First-principles data

- Al7InGa2As4Sb6 [Pm, #6]: r²SCAN mean electron effective mass 0.10 m_e
- (010)-oriented PtPdGe2 surface [P21/m, #11], 3.6 Å film: PBE density of states within about 0.2 eV of the Fermi level 0.372 states/eV per atom
- (0001)-oriented α-quartz GeO2 surface [P3221, #154], 5.7 Å film: RPBE ionization energy 7.94 eV
- MoSe2 [P63/mmc, #194], iron substituting for molybdenum, under -3% of biaxial strain in the (0001) plane, 1 in 8: PBE+D3(BJ) largest spin moment on one atom 1.776 μB
- (110)-oriented BaSrSi4 surface [C2221, #20], 20.0 Å film: PET-MAD-S 1.6+D3(BJ) (machine-learned potential) surface energy 0.97 J/m2
- GeSi3O8 [C2, #5]: SCAN mean electron effective mass 0.57 m_e
- (010)-oriented In2Al2N3P surface [Cm, #8], 7.0 Å film: HSE06 ionization energy 6.03 eV
- α-GeSe, 2D slab, 4 layers: rev-vdW-DF2 ionization energy 4.72 eV; vs measured: GeSe (orthorhombic (GeS-type, Pnma)): ionisation energy 5.47 eV (photoemission)
- CaAu5 [F-43m], neutral Ca vacancy, 24-atom cell, Ca-rich: MACE-MPA-0 (machine-learned potential) formation energy 3.25 eV
- Pd4Se3S5 [R3, #146]: r²SCAN density of states within about 0.4 eV of the Fermi level 0.564 states/eV per atom
- (010)-oriented Ga2Te3 surface [Cc, #9], 14.2 Å film: HSE06@PBE ionization energy 5.15 eV
- (100)-oriented MoP2 surface [C2/m, #12], 7.4 Å film: PBEsol calculated band gap 0.00 eV; vs measured: bulk MoP2 (orthorhombic Cmc21): band gap 0 eV (metallic, no gap)
- wurtzite AlN [P63mc], (11-20) surface, 11.0 Å film: PBEsol ionization energy 5.85 eV; vs measured: AlN (P63mc): ionisation energy 9.5 eV (air-exposed epitaxial film, unchanged after sputter and anneal, synchrotron ARUPS)
- LiPtAl2 [Fm-3m, #225], neutral aluminum-on-platinum antisite, 32-atom cell, from the pure elements: r²SCAN (remark: doubtful) formation energy 3.55 eV
- Na2Te [Fm-3m]: HSE06@PBE calculated smallest direct gap 2.844 eV
- W3Mo [P21/m], (010) surface, 6.7 Å film: PBEsol density of states within about 0.2 eV of the Fermi level 0.870 states/eV per atom
- Cu3In2AlO6 [C2/m, #12]: PBE+U+D3(BJ) volume 12.7 Å³/atom
- PbHgTe2 [R3m, #160], 2D slab, 2 layers: PET-OMat-S+D3(BJ) (machine-learned potential) cleavage energy 0.35 J/m2
- Hf2Ta3C5 [Immm]: PET-OMat-S (machine-learned potential) lowest optical phonon at the zone centre (negative if imaginary) 90.19 cm⁻¹
- GeSiN2O [Cm, #8], sulfur substituting for nitrogen (next to 1 Ge and 2 Si), 12.5% S: PBEsol lattice constant a 5.784 Å, lattice constant b 9.326 Å, lattice constant c 5.151 Å, mean distance from the doped site to its 3 nearest neighbours 2.221 Å, change in volume per atom 7.368 %
- HfZr2S2Se2Te2 [C2], Ta substituting for Zr (site 1 of 2), 1 in 6: rVV10 substitution energy 2.02 eV
- FeB, slab cut parallel to the (001) plane, about 7 Å thick, with Ga for the outermost B: PBE work function 4.25 eV
- K5Cl4I [C2/m, #12], neutral vacant chlorine site (site 2 of 2), 30-atom cell: HSE06@PBE (remark: doubtful) net spin moment of the cell 0.970 μB
- GaN, slab cut parallel to the (10-10) plane, about 14 Å thick, with B for the outermost Ga: PBEsol electron affinity 4.04 eV